Calculated properties

compound, symmetry, system, functional, result, measured
MnNi3Co, "I4mm, tetragonal", -, DFT (PBEsol), electronic density of states near the Fermi level (within about 0.2 eV) 1.308 states/eV per atom; spin polarization near EF -47.78 %; highest spin magnetic moment among all atomic sites 3.193 μB, -
AlIn, Pmma, -, r2SCAN meta-GGA, electronic density of states near the Fermi level (within about 0.4 eV) 0.437 states/eV per atom, -
C4O2Se4, "P21/c, monoclinic", at 6 GPa, HSE06+D3, calculated band gap 3.1 eV, -
CoPt, "P-3m1, trigonal", +1% biaxial strain in the (0001) plane, DFT-LDA, electronic density of states near the Fermi level (within about 0.2 eV) 0.759 states/eV per atom; average Fermi velocity 4.621 10⁵ m/s; spin polarization near EF -42.92 %; highest spin magnetic moment among all atomic sites 1.831 μB; orbital moment m_orb of the most strongly magnetic element 0.101 μB, "CoPt (P4/mmm): ordered moment = 1.7 μB (for Co, on a powder)"